## MnO (P4_2/mmc), using the CuO cell parameters
LDA results
DOS near E_F (about ±0.2 eV): 0.804 states/eV per atom
average electron speed at the Fermi level: 1.850 10⁵ m/s
spin polarization around the Fermi energy: -62.21 %
largest on-site spin moment: 2.833 μB
experiment: unstrained MnO (rocksalt with rhombohedral distortion below the Neel temperature, Fm-3m): ordered moment 4.892 μB (for Mn)

## GaAlPSb (R3m)
revTPSS results
DOS near E_F (about ±0.2 eV): 0.029 states/eV per atom

## AuPbO2 (P6_3/mmc), +1.6% [0001] uniaxial strain, lateral dimensions fixed
PBEsol results
DOS near E_F (about ±0.2 eV): 0.372 states/eV per atom
E_strain: 3.088 meV atom⁻¹
uniaxial stress (+ tensile, − compressive): 3.271 GPa

## Sr2GeCrO6 (P-3m1)
r²SCAN+rVV10 results
DOS near E_F (about ±0.2 eV): 0.426 states/eV per atom
spin polarization around the Fermi energy: 100 %
largest on-site spin moment: 1.708 μB

## PtNiGeSi (Pm), external pressure of 7.5 GPa
PBEsol results
DOS near E_F (about ±0.2 eV): 0.250 states/eV per atom

## Na3Sb (Pmm2), ε_[010] = +2.4%, uniaxial
PBE results
remark: doubtful
DOS near E_F (about ±0.2 eV): 0.229 states/eV per atom
average electron speed at the Fermi level: 6.474 10⁵ m/s

## CoNi2Si6 (P-3m1), (0001) plane strained biaxially by +1%
PBEsol results
DOS near E_F (about ±0.2 eV): 0.200 states/eV per atom

## Ti4VCrC4 (C2/m), (001) plane strained biaxially by -2.4%
LDA results
DOS near E_F (about ±0.2 eV): 0.493 states/eV per atom
E_strain: 19.16 meV atom⁻¹
direction-averaged in-plane stress σ_ip (positive for tension): -12.68 GPa